Calculations on MnPt₄ (I4/m, #87) with PBEsol (remark: not the ground state) yield a mean atomic volume of 14.7 A^3/atom.
With PBEsol, we obtain for Zn₃SeTe₂ (P-4m2, #115) a mean atomic volume of 26.0 A^3/atom.
With PET-OMat-S (machine-learned potential), we obtain for BeMgZn2S4 (P-42m) (-1% biaxial strain in the (100) plane) a mean atomic volume of 19.1 A^3/atom.
With AFQMC, we obtain for BeO (F-43m) a mean atomic volume of 6.9 A^3/atom. Measurements on BeO (P63mc) find a volume of 6.90 Å³/atom (diffraction).
Calculations on SrNbSbO6 (Cm) with PBEsol yield a mean atomic volume of 14.8 A^3/atom.
Calculations on KLiS (P4/nmm, #129) with PET-OMAD-S (machine-learned potential) yield a mean atomic volume of 21.0 A^3/atom.
With PET-OMat-S (machine-learned potential), we obtain for RbSbTe₂ (R-3m, #166) a mean atomic volume of 38.4 A^3/atom.
With vdW-DF2, we obtain for LaCoIrGe₂ (I-4m2, #119) a mean atomic volume of 20.0 A^3/atom.
With r²SCAN+D3(BJ), we obtain for chalcopyrite copper gallium ditelluride a mean atomic volume of 26.8 A^3/atom.
Calculations on ordered Mg₀.₅Zn₀.₅Se (P-4m2, #115) with PBEsol yield a mean atomic volume of 24.2 A^3/atom.
With PBEsol, we obtain for In4AsSb3 (Pmm2) (+1% biaxial strain in the (001) plane) a mean atomic volume of 33.2 A^3/atom.
Calculations on CdHg₄Zn₃Te₈ (R3m, #160) with PBEsol yield a mean atomic volume of 31.9 A^3/atom.
Calculations on ZrTiHf₂O₈ (Immm, #71) with WC yield a mean atomic volume of 12.0 A^3/atom.
Calculations on Co₄PtNi (P6/mmm, #191) (at 12 GPa) with PET-OMat-S (machine-learned potential) yield a mean atomic volume of 11.2 A^3/atom.
With HSE06, we obtain for AuAlI4 (I-4) a mean atomic volume of 42.1 A^3/atom.
With r²SCAN, we obtain for Ag₃Al₂GaS₆ (P31m, #157) a mean atomic volume of 18.5 A^3/atom.
With HSE06, we obtain for MgZnLa₄N₄ (Cmmm, #65) a mean atomic volume of 18.6 A^3/atom.
With CHGNet 0.3.0 (machine-learned potential), we obtain for titanium(II) oxide (P-6m2, #187) a mean atomic volume of 9.7 A^3/atom. Measurements on TiO (Fm-3m) find a volume of 9.11 Å³/atom (diffraction).
Calculations on HfPd₂Zn (P6₃/mmc, #194) with PET-MAD-S 1.6 (machine-learned potential) yield a mean atomic volume of 16.5 A^3/atom.
With r²SCAN, we obtain for La2Sr2S3OCl2 (Pm) a mean atomic volume of 36.9 A^3/atom.
Calculations on Ti₆Al₃CN₂ (Cm, #8) with r²SCAN+D3(BJ) yield a mean atomic volume of 13.1 A^3/atom.
With SOGGA, we obtain for In5P3As2 (I-4m2) a mean atomic volume of 26.2 A^3/atom.
Calculations on SrMgAl₃ (I-4m2, #119) with HSE06 yield a mean atomic volume of 23.6 A^3/atom.
Calculations on ZrV₂Al₂ (P4/mbm, #127) with r²SCAN yield a mean atomic volume of 16.1 A^3/atom.